DFT results

compound & symmetry & system & functional & mean atomic volume [Å3/atom] & experimental value \\
\hline
Hg6S4SeTe & P3m1, #156 & uniaxial strain ε = -3% along [11-20] & PET-OMat-S (machine-learned potential) & 28.9 & - \\
HfZrTi6Mn4 & I4/mmm & at 15 GPa & HSE06 & 14.1 & - \\
ZnSiP2 & Pna2_1, #33 & uniaxial strain ε = -0.75% along [100] & r²SCAN & 18.8 & - \\
akimotoite (MgSiO3) & R-3 & -4.5% uniaxial strain along [1-100] & PET-OMAD-S (machine-learned potential) & 8.6 & unstrained MgSiO3 (R-3): volume = 8.75 Å³/atom (diffraction) \\
NiW3VSi7 & Pmm2, #25 & - & PBEsol & 15.1 & - \\
ZnHgCd2SeTe3 & Pmm2, #25 & - & HSE06 & 32.1 & - \\
SrMgZnF6 & P312 & +0.5% biaxial strain in the (0001) plane & PET-MAD-S 1.6+D3(BJ) (machine-learned potential) & 13.8 & - \\
PtSn2Nb2S10 & P-3m1 & at 6 GPa & rev-vdW-DF2 & 18.5 & - \\